{"compound": "Sr₂Pt", "space_group": "Fm3̄m", "method": "r2SCAN", "volume [Å³/atom]": 33.1}
{"compound": "SrPdAg₄", "space_group": "P6̄m2", "method": "r2SCAN", "volume [Å³/atom]": 20.9}
{"compound": "PbBi2S4", "space_group": "Pnma", "measured": "volume = 25.03 Å³/atom (diffraction)", "method": "r2SCAN", "volume [Å³/atom]": 26.1}
{"compound": "AcSbO", "space_group": "P4/nmm", "method": "r²SCAN+rVV10", "volume [Å³/atom]": 26.0}
{"compound": "Li2ZnSi3", "space_group": "P3m1", "method": "r2SCAN", "volume [Å³/atom]": 15.4}
{"compound": "Y₂MgCu₂", "space_group": "Cmmm", "measured": "Y2MgCu2 (P4/mbm): volume = 21.76 Å³/atom (diffraction)", "method": "r2SCAN", "volume [Å³/atom]": 21.9}
{"compound": "BaSbO3Br", "space_group": "R-3", "method": "r2SCAN", "volume [Å³/atom]": 21.6}
{"compound": "LiLuTl2", "space_group": "P4/mmm", "method": "r2SCAN", "volume [Å³/atom]": 22.8}